Experiment gives NaNiO2 (C2/m) an ordered moment of 1 μB (monoclinic Jahn-Teller distorted layered structure, powder, for Ni, neutron diffraction). Within DFT-PBE, O'3-sodium nickel dioxide is found to have a site magnetic moment (max.) of 0.71 μB, a magnetization of 0.00 T and an E(lowest non-FM order) − E(FM) of -1 meV per magnetic atom.
Within r²SCAN+rVV10, BaMn2GeTe (I4mm) is found to have an atomic volume of 26 Å³/atom.
Within r²SCANh, Cs3AuO (Pm-3m) is found to have a theoretical smallest valence-to-conduction band separation at the same k-point of 0.74 eV, a ρ of 5.24 g/cm³ and an energy above the lowest-energy combination of other phases of 76 meV/atom.
SrGe4O9 (P321, #150) was studied in hybrid DFT (HSE06), where its formation energy from the elements equals -2.0 eV per atom.
Within DFT (r2SCAN), Cs2NaCuCl6 (Fm-3m, #225) is found to have a site magnetic moment (max.) of 0.83 μB, a magnetization of 0.00 T and an E(lowest non-FM order) − E(FM) of -19 meV per magnetic atom.
Within DFT (r2SCAN), CaNb2O4 (Pc) is found to have a ρ of 5.42 g/cm³, an energy above the lowest-energy combination of other phases of 31 meV/atom and an atomisation energy per atom of 6.66 eV per atom.
Within DFT-PBE, Ni3B4 (Immm) is found to have a magnetization M of 0.0 μB/atom.
In2TeS (R3m, #160) was studied in r²SCAN+rVV10, where its ρ equals 5.11 g/cm³, its energy above the lowest-energy combination of other phases equals 41 meV/atom and its atomisation energy per atom equals 3.25 eV per atom.
Within DFT-PBE, Co7Ni (P-6m2) is found to have a ρ of 9.02 g/cm³, an energy above the lowest-energy combination of other phases of 3 meV/atom, an atomisation energy per atom of 5.00 eV per atom and a density of states at the Fermi level of 0.93 per eV per atom.
Measurements on LiMnPO4 (Pnma) find a volume of 10.81 Å³/atom (diffraction). Within DFT-PBE, LiMnPO4 (lithium manganese(II) phosphate) (Cmcm, #63) is found to have an atomic volume of 11 Å³/atom.
Within DFT (r2SCAN), delafossite AgLuO2 is found to have a magnetization M of 0.0 μB/atom.
Within r²SCAN+U, LiNiFeV2O8 (P1, #1) is found to have an atomic volume of 11 Å³/atom.
Sc3BeAl3Si2 (P-62m) was studied in DFT (r2SCAN), where its modulus of elasticity in shear equals 78 GPa and its Young's modulus E equals 186 GPa.
Within PBEsol+U+V (U and V by linear response), NiGaF6 (P-1, #2) (element: Ni) is found to have a maximum local magnetic moment (PBEsol+U+V) of 0.98 μB.
Within r²SCAN+U, Fe2SiO5 (I41/amd) is found to have a maximum altermagnetic splitting ΔE_max of 0.55 eV, an average altermagnetic (AM) splitting of opposite-spin bands of 0.096 eV and an energy by which the lowest altermagnetic ordering is favored over its best non-AM competitor of 14.6 meV per magnetic atom.
Within r²SCAN+U, NiAlCrO4 (P2/c, #13) is found to have a formation energy from the elements of -2.4 eV per atom.
Within r²SCAN+rVV10, Rb2Hg3Te4 (Ibam) is found to have a theoretical band gap of 1.5 eV.
Within PBE0, BaPb2F6 (P-3m1, #164) is found to have a theoretical smallest valence-to-conduction band separation at the same k-point of 6.88 eV, a theoretical band gap including spin-orbit coupling of 6.38 eV, a ρ of 6.71 g/cm³ and an energy above the lowest-energy combination of other phases of 4 meV/atom.
Na2GeP2Se6 (C2/m, #12) was studied in r²SCAN+rVV10, where its theoretical smallest valence-to-conduction band separation at the same k-point equals 1.36 eV.
Within DFT (r2SCAN), RhPt2Al2 (P4/mmm, #123) is found to have a magnetization M of 0.0 μB/atom.
Within r²SCAN+rVV10, Rb2CuTaSe4 (F222, #22) is found to have a formation energy from the elements of -1.1 eV per atom.
RbAu5 (P6/mmm, #191) was studied in DFT (r2SCAN), where its ρ equals 13.50 g/cm³ and its density of states at the Fermi level equals 0.20 per eV per atom.
Within DFT-PBE, RbEuCl3 (Pnma) is found to have a formation energy from the elements of -2.3 eV per atom.
Within DFT-PBE, Ti7O12 (P-6, #174) is found to have a formation energy from the elements of -2.8 eV per atom.